DFT results

half-Heusler MgPdSb | r2SCAN | density 6.72 g/cm³ | energy above competing phases -52 meV/atom | cohesive energy 3.45 eV/atom | states at Fermi level 0.40 per eV per atom
AuBrCl2 (C2/c) | rev-vdW-DF2 | net magnetic moment 0.00 μB per atom
Y2P (R-3m) | anisotropic Eliashberg theory in r2SCAN | superconducting temperature by anisotropic Eliashberg theory in r2SCAN 0.0 K
K2TaSbO6 (Imma) | HSE06 | computed least direct gap 5.06 eV | computed band gap with spin-orbit coupling 4.62 eV
ordered KGa0.5Al0.5Te2 (I-42m) | r2SCAN+rVV10 | density 4.50 g/cm³ | energy above competing phases 1 meV/atom | cohesive energy 3.22 eV/atom
ordered CuSe0.75S0.25 (P-43m) | phonons alone in PBEsol, at 300 K | mean free path of electrons at 300 K 4.6 nm
ordered W0.5Mo0.5SeS (P-6m2) | HSE06+D3 | computed band gap 0.95 eV [lab value: W0.5Mo0.5SeS (alloy, P63/mmc): optical gap 1.74 eV (nanostructure, UV-Vis absorbance)]
Ta2BCl2 (P-3m1) | r2SCAN+rVV10 | difference between the highest and the lowest plasma frequency 4.71 eV
Na3Li2Bi4 (I4/mmm) | r2SCAN+rVV10 | width of the hyperbolic range of photon energy 1.85 eV | chroma C* 8 | lightness L* 88 | redness a* -4 | yellowness b* 7 | least plasma energy over polarisations 0.79 eV
C54 TiGe2 (Fddd) | r2SCAN | net magnetic moment 0.00 μB per atom
KNa2CuO2 (I4mm) | r2SCAN | volume 16.8 Å³ per atom
LaTaO4 (Pbcm) | r2SCAN+rVV10 | density 7.74 g/cm³ | energy above competing phases 21 meV/atom | cohesive energy 7.54 eV/atom